First-principles data

Measurements on GaCuO2 (R-3m) find a volume of 11.32 Å³/atom (diffraction). Within AM05, delafossite GaCuO2 (R-3m, rhombohedral) is found to have a volume of 11 Å3/atom. In the lab, Ga3SmK3B12S12I (P6322) shows a volume of 21.05 Å³/atom (293 K, diffraction). Within DFT-LDA, Ga3SmK3B12S12I (P6322, hexagonal) is found to have a volume of 20 Å3/atom. In experiments on Ag2SO4 (Fddd), the volume is 13.40 Å³/atom (diffraction). Within optB86b-vdW, thenardite-type Ag2SO4 is found to have a volume of 14 Å3/atom. When NaCaB5O6(OH)6·5H2O (P-1) is measured, the volume is 8.61 Å³/atom (diffraction). NaCaB5O6(OH)6·5H2O (P-1, triclinic) was studied in r2SCAN+rVV10, at 300 K with vibrations, where its volume equals 8 Å3/atom. In the lab, Pb7Bi4Se13 (C2/m) shows a volume of 28.80 Å³/atom (300 K, diffraction). Pb7Bi4Se13 (C2/m) was studied in r2SCAN0, where its volume equals 30 Å3/atom. Experiment gives BeO (P63mc) a volume of 6.90 Å³/atom (diffraction). wurtzite BeO (P63mc, hexagonal) was studied in DFT (PBEsol), where its volume equals 7 Å3/atom. In experiments on Tl2O3 (Ia-3), the volume is 14.62 Å³/atom (diffraction). Within MS2, cubic Tl2O3 is found to have a volume of 15 Å3/atom. Measurements on NaCrSi2O6 (C2/c) find a volume of 10.47 Å³/atom (diffraction). NaCrSi2O6 (C2/c) was studied in optB88-vdW, where its volume equals 11 Å3/atom. cubic RbBH4 (F-43m, cubic) was studied in r2SCAN+D3, where its volume equals 13 Å3/atom. As measured, Al2O3 (R-3c) has a volume of 8.50 Å³/atom (diffraction). Within AM05, alpha-Al2O3 (R-3c) is found to have a volume of 9 Å3/atom. As measured, EuTe (Fm-3m) has a volume of 35.68 Å³/atom (diffraction). Within revPBE+D3, rock-salt EuTe (Fm-3m) is found to have a volume of 33 Å3/atom. Experimentally, Lu5Si3 (P63/mcm) has a volume of 22.35 Å³/atom (diffraction). Within revPBE, Lu5Si3 (P63/mcm) is found to have a volume of 23 Å3/atom. Within r2SCAN+U+rVV10, FeI2 (P-3m1) is found to have a volume of 32 Å3/atom. D022 Al3Ti was studied in PET-OMATPES (a learned potential that was trained on r2SCAN), at its own relaxed structure and not DFT's, where its volume equals 16 Å3/atom. As measured, InI (Cmcm) has a volume of 37.20 Å³/atom (diffraction). Within r2SCAN+D4, InI (Cmcm, orthorhombic) is found to have a volume of 37 Å3/atom. Experimentally, MgB4 (Pnma) has a volume of 9.04 Å³/atom (diffraction). Within PET-OMATPES (a learned potential that was trained on r2SCAN), at its own relaxed structure and not DFT's, MgB4 (Pnma, orthorhombic) is found to have a volume of 9 Å3/atom. Experimentally, SnTiNi2 (Fm-3m) has a volume of 14.11 Å³/atom (diffraction). Within revPBE, L21 SnTiNi2 is found to have a volume of 15 Å3/atom. In experiments on NbI5 (P-1), the volume is 37.95 Å³/atom (diffraction). Within SCAN, NbI5 (P-1) is found to have a volume of 41 Å3/atom. In experiments on V2O5 (Pmmn), the volume is 12.80 Å³/atom (292 K, diffraction). alpha-V2O5 was studied in MS2, where its volume equals 13 Å3/atom. In experiments on CaSiN2 (Pbca), the volume is 12.11 Å³/atom (150 K, diffraction). Within r2SCANh, CaSiN2 (Pbca, orthorhombic) is found to have a volume of 12 Å3/atom. Measurements on LaIr2 (Fd-3m) find a volume of 18.92 Å³/atom (diffraction). Within B3LYP, LaIr2 (Fd-3m) is found to have a volume of 20 Å3/atom. In experiments on In2Au (Fm-3m), the volume is 22.91 Å³/atom (diffraction). Within r2SCAN, at 300 K with vibrations, fluorite-type In2Au is found to have a volume of 24 Å3/atom. Experimentally, CrSi (P213) has a volume of 12.33 Å³/atom (diffraction). CrSi (P213) was studied in r2SCANh, where its volume equals 12 Å3/atom. In experiments on SrS (Fm-3m), the volume is 27.27 Å³/atom (diffraction). rock-salt SrS (Fm-3m) was studied in PET-OMat (a learned potential that was trained on PBE), at its own relaxed structure and not DFT's, where its volume equals 28 Å3/atom.